DFT results

ordered RbI₀.₆Br₀.₂Cl₀.₂ (R3m, rhombohedral)
functional: r2SCAN+rVV10
enthalpy of formation: -1.87 eV per atom

Na3TaS4 (I-43m)
functional: HSE06
theoretical bandgap energy: 3.14 eV

MoSe3 (Amm2)
functional: r2SCAN+D4
average volume per atom: 26.3 Å^3/atom

potassium metavanadate (C2/c, monoclinic)
functional: r2SCAN+U
density: 2.70 g/cm³
formation energy with respect to competing phases: 6 meV/atom
measured: KVO3 (orthorhombic, Pbcm): density 2.9 g/cm³ (directly measured)

GaTcI₄Cl₃ (P2₁/m, monoclinic)
functional: r2SCAN+rVV10
average volume per atom: 31.9 Å^3/atom

Ba2Cu3O4Cl2 (I4/mmm)
functional: r2SCAN+rVV10
shear modulus μ: 27 GPa
Young's modulus E: 69 GPa

bismuth niobate (I4₁/amd, tetragonal)
functional: r2SCAN with spin-orbit coupling
r²SCAN spin-splitting energy ΔE at the VBM: 0.000 meV
valence-band-edge Rashba constant calculated with r²SCAN: 0.00 eV Å
r²SCAN spin-splitting energy ΔE at the CBM: 0.000 meV
Rashba parameter at the conduction band minimum (r2SCAN): 0.00 eV Å
valley splitting at the valence band maximum (r2SCAN): 0.000 meV

GdPd2In (Fm-3m)
functional: r2SCAN
density: 10.27 g/cm³
formation energy with respect to competing phases: 31 meV/atom
cohesive energy: 4.46 eV per atom

YBi₂O₄Cl (P4/mmm, tetragonal)
functional: r2SCAN+rVV10
density: 7.66 g/cm³
formation energy with respect to competing phases: -88 meV/atom
cohesive energy: 5.07 eV per atom

BaRh₃B₂ (P6/mmm, hexagonal)
functional: r2SCAN
density: 9.19 g/cm³
formation energy with respect to competing phases: 20 meV/atom
cohesive energy: 5.61 eV per atom
density of states at the Fermi level: 0.29 per eV per atom

Ba₅Mn₂Te₂F₁₀ (R3̄m, rhombohedral), element: Mn
functional: r2SCAN+U+V (U and V by linear response)
E_g (r2SCAN+U+V): 2.36 eV

BaMgHgAs₂ (I4̄m2, tetragonal)
functional: r2SCAN
theoretical E_g^dir: 0.31 eV

Na₂MoPdAs₂ (Pccm, orthorhombic)
functional: r2SCAN
density: 5.49 g/cm³
cohesive energy: 3.44 eV per atom
density of states at the Fermi level: 0.06 per eV per atom

gallium tantalate (Pnc2, orthorhombic)
functional: r2SCAN
theoretical bandgap energy: 3.98 eV
measured: GaTaO4 (P2/c): band gap 4.61 eV (powder, diffuse reflectance)

ZnMnF4 (P21/c)
functional: r2SCAN+U
largest local moment: 4.24 μB
magnetisation μ_0M: 0.00 T
energetic preference for ferromagnetism over the lowest-lying alternative ordering: -9 meV per magnetic atom

KSi₂O₃N (P2₁, monoclinic)
functional: r2SCAN
average volume per atom: 14.7 Å^3/atom

LiCoMoCl₆ (P312, trigonal)
functional: r2SCAN+rVV10
density: 3.26 g/cm³
formation energy with respect to competing phases: 45 meV/atom
cohesive energy: 3.62 eV per atom

HgPt(CN)₂ (Amm2, orthorhombic)
functional: r2SCAN+rVV10
average volume per atom: 21.5 Å^3/atom

LuI3 (R-3)
functional: an optimally tuned hybrid with spin-orbit coupling
theoretical bandgap energy: 4.85 eV
measured: band gap 4.2 eV

Tl6TeO12 (R-3)
functional: r2SCAN
density: 9.91 g/cm³
formation energy with respect to competing phases: -26 meV/atom
cohesive energy: 3.46 eV per atom

ordered Rb₀.₅K₁.₅S (Pn3̄m, cubic)
functional: r2SCAN+rVV10
enthalpy of formation: -1.25 eV per atom

NaScS2 (R-3m)
functional: DD-RSH-CAM
theoretical bandgap energy: 3.46 eV

LaCmBr₆ (R3, rhombohedral)
functional: r2SCAN+rVV10
remark: the magnetic order is undecided
largest local moment: 6.74 μB
magnetisation μ_0M: 0.27 T
energetic preference for ferromagnetism over the lowest-lying alternative ordering: 0.0 meV per magnetic atom

Hf₂CH (P3m1, trigonal)
functional: r2SCAN
incompressibility: 179 GPa

Eu2TeCl2 (P-3m1)
functional: r2SCAN+rVV10
net magnetization: 2.80 Bohr magnetons per atom

CeMgF₆ (Fm3̄m, cubic), compare: mixture
functional: BEEF-vdW
BEEF-vdW formation energy: -3.748 eV per atom
BEEF-vdW ensemble spread in E_form: 0.230 eV per atom
uncertainty in the energy above the competing-phase mixture: 52 meV/atom
fraction of ensemble samples in which its formation from the competing phases is energetically favourable: 62 %

Be₂CoO₃ (Cc, monoclinic)
functional: r2SCAN
average volume per atom: 8.2 Å^3/atom

La₂FeO₂Cl₄ (P4̄m2, tetragonal)
functional: r2SCAN+rVV10
enthalpy of formation: -2.72 eV per atom

KY₂FeS₅ (P3m1, trigonal)
functional: r2SCAN
largest local moment: 3.51 μB
magnetisation μ_0M: 0.00 T
energetic preference for ferromagnetism over the lowest-lying alternative ordering: -326.5 meV per magnetic atom

TiAl3-type Pd₃In (I4/mmm, tetragonal)
functional: PBE
density: 10.95 g/cm³
formation energy with respect to competing phases: 7 meV/atom
cohesive energy: 3.81 eV per atom
density of states at the Fermi level: 0.39 per eV per atom

Rb₆K₃Rh₂O₉(001) slab (C2/m, monoclinic)
functional: learned potential, on a structure that it relaxed and DFT didn't
ΔE_ads of H* (MLFF energy, MLFF-optimised geometry): -1.85 eV

OsOF₃ (I4/m, tetragonal)
functional: r2SCAN+rVV10
theoretical bandgap energy: 0.91 eV